GaSb in P63mc, on the lattice of InSb; DFT-LDA; bulk modulus B: 18 GPa; vs experimental value: unstrained GaSb (zincblende, F-43m): bulk modulus 57 GPa
Mg3BiPAs2 in No. 187; MACE-MPA-0 (machine-learned potential); bulk modulus B: 42 GPa
Mo4S7Se in Cm; MACE-MPA-0+D3(BJ) (machine-learned potential) (remark: without LO-TO splitting); highest Γ-point phonon frequency: 484 cm-1
HfGeO4 in P-421m; GGA-PBEsol; density: 7.929 g/cm³; average nearest-neighbor distance: 1.938 Å; cell parameter a: 4.630 Å
ottemannite Sn2S3, under +0.75% shear between [010] and [001]; rev-vdW-DF2; directionally averaged hole effective mass (harmonic mean): 0.719 mₑ; elastic strain energy: 0.075 meV/atom; tangential stress: 0.143 GPa
intermetallic TiWCo4 in No. 216; GGA-PBE; atomic volume: 12 Å³ per atom
ruthenium cobalt platinum silicide (RuCo2PtSi8) in No. 47; DFT-LDA; average DOS within approximately ±0.4 eV of the Fermi level: 0.337 states/eV per atom
thiospinel FeNi2S4, biaxially strained by +1.5% in the (111) plane; GGA-PBEsol; cell parameter a: 9.286 Å; density: 5.005 g/cm³; average nearest-neighbor distance: 2.144 Å; shortest bond length from Fe to its first coordination sphere: 2.092 Å; longest Fe–X distance (X = first-shell neighbor): 2.094 Å; strain component in the direction normal to (111): -1.661 %; vs experimental value: unstrained FeNi2S4 (Fd-3m): a = 9.465 Å (powder, X-ray diffractometer); unstrained FeNi2S4 (violarite, spinel type, Fd-3m): density 4.725 g/cm³ (298 K, X-ray diffraction)
cadmium indium tin oxide (CdIn2SnO6) in No. 187; GGA-PBE; average DOS within approximately ±0.2 eV of the Fermi level: 0.087 states/eV per atom
h-BN-type MgO; DFT-LDA; calculated min. direct gap: 3.174 eV; vs experimental value: MgO (rock-salt, Fm-3m): band gap 8.0 eV (approximate value)
intermetallic YHfRu2 in No. 123; PET-MAD-S 1.6 (machine-learned potential); c44: 37.93 GPa; polycrystalline Poisson's ratio ν (Hill average): 0.315; longitudinal wave velocity of the polycrystalline aggregate: 4.569 km/s; transverse sound velocity vt of the polycrystalline aggregate: 2.373 km/s; elastic-constant Debye temperature TD: 299.9 K
Ga2AsSb in No. 115; GGA-PBE; atomic volume: 27 Å³ per atom
strontium nickel aluminum oxide (SrNiAlO4) in No. 5; PBE+U; formation energy: -2.5 eV/atom
lutetium yttrium vanadium oxide (Lu2Y3V2O12) in No. 12; PBE+U; cell parameter a: 12.15 Å; b: 5.738 Å; c: 7.261 Å; angle between the a and c axes of the conventional cell: 107.9 deg
LiAgF4 in P21/c, +4.5% uniaxial strain along [100], other dimensions held; GGA-PBEsol (remark: doubtful); electron effective mass m*: 3.77 mₑ
intermetallic CuZr in No. 221; GGA-PBE; atomic volume: 18 Å³ per atom